Computed values

According to r2SCAN, orthorhombic Y$_4$GaCBi [Cmcm] has an enthalpy of formation of -0.73 eV/atom.
According to r2SCAN, orthorhombic V$_6$WRu [Amm2] has an enthalpy of formation of -0.20 eV/atom.
At the r2SCAN level, monoclinic PdV$_3$O$_9$ [C2/c] shows an enthalpy of formation of -2.06 eV/atom.
At the r2SCAN level, rhombohedral V$_2$CSb [R$\bar{3}$m] shows an enthalpy of formation of -0.38 eV/atom.
At the r2SCAN level, tetragonal Mn$_2$FeIr [I$\bar{4}$m2] shows an enthalpy of formation of -0.25 eV/atom.
According to r2SCAN, Ni4Rh [I4/mmm] has an enthalpy of formation of 0.03 eV/atom.
According to r2SCAN, triclinic Ni$_5$Rh$_2$Pd$_2$ [P$\bar{1}$] has an enthalpy of formation of 0.04 eV/atom.
At the r2SCAN level, rhombohedral cobalt(III) sulfide (Co$_2$S$_3$) [R$\bar{3}$] shows an enthalpy of formation of -0.46 eV/atom. Experiment gives Co2S3 (phase not stated) a formation enthalpy of -51 kcal/mol (298 K).
At the r2SCAN level, tetragonal Sr$_2$Pt$_3$GaSi$_4$ [P$\bar{4}$m2] shows an enthalpy of formation of -0.85 eV/atom.
At the r2SCAN level, tetragonal Fe$_2$ZnAl [P4/mmm] shows an enthalpy of formation of -0.14 eV/atom.
At the r2SCAN level, tetragonal La$_2$RuPt$_3$Si$_4$ [P$\bar{4}$m2] shows an enthalpy of formation of -1.15 eV/atom.
At the r2SCAN level, orthorhombic Mg$_6$PdIn$_5$ [Cmmm] shows an enthalpy of formation of -0.22 eV/atom.
At the r2SCAN level, cubic Fr$_4$NaCd$_3$F$_{12}$ [Im$\bar{3}$m] shows an enthalpy of formation of -2.61 eV/atom.
According to r2SCAN, orthorhombic SrAu$_6$Zn$_6$ [Immm] has an enthalpy of formation of -0.35 eV/atom.
At the r2SCAN level, Sc3MgNi2 [P4/mmm] shows an enthalpy of formation of -0.33 eV/atom.
At the r2SCAN level, trigonal K$_3$Y(AsO$_4$)$_2$ [P$\bar{3}$m1] shows an enthalpy of formation of -2.22 eV/atom.
According to r2SCAN, cubic Ta$_2$NbIr [Fm$\bar{3}$m] has an enthalpy of formation of -0.45 eV/atom.
According to r2SCAN+rVV10, NaCl-type neodymium bismuthide has an enthalpy of formation of -1.21 eV/atom. In experiments on it, the formation enthalpy is -222.9 kJ/mol (give or take 0.022, at room temperature, by direct calorimetry).
According to r2SCAN, Fe2IrAl3 [P4/mmm] has an enthalpy of formation of -0.47 eV/atom.
At the r2SCAN level, LaAu2In2 [P4/nmm] shows an enthalpy of formation of -0.68 eV/atom.
At the r2SCAN+U level, CuNi(SO4)2 [P21/c] shows an enthalpy of formation of -1.43 eV/atom.
At the r2SCAN+rVV10 level, Ba3TaAs3O [Pnma] shows an enthalpy of formation of -1.70 eV/atom.
According to r2SCAN+rVV10, cubic K$_2$HgPo [Fm$\bar{3}$m] has an enthalpy of formation of -0.81 eV/atom.
At the r2SCAN level, La2IrSn2 [C2/m] shows an enthalpy of formation of -0.88 eV/atom.
According to r2SCAN, tetragonal NbCo$_2$Al$_3$ [P4/mmm] has an enthalpy of formation of -0.48 eV/atom.
According to r2SCAN, rhombohedral Ca$_4$Pd$_2$PtAg [R$\bar{3}$m] has an enthalpy of formation of -0.66 eV/atom.
At the r2SCAN level, ZrNb14W [Cmmm] shows an enthalpy of formation of 0.03 eV/atom.
According to r2SCAN+U, tetragonal NiRhNbO$_6$ [P4$_2$nm] has an enthalpy of formation of -1.73 eV/atom.
At the r2SCAN level, monoclinic Y$_2$InSn [P2$_1$/m] shows an enthalpy of formation of -0.76 eV/atom.
According to r2SCAN, Pr2Mo4O15 [P-1] has an enthalpy of formation of -2.57 eV/atom.
According to r2SCAN, Ti2Nb2In [C2/m] has an enthalpy of formation of -0.09 eV/atom.
According to r2SCAN+U+rVV10, rhombohedral RbCo$_2$SbBr$_8$ [R$\bar{3}$] has an enthalpy of formation of -0.84 eV/atom.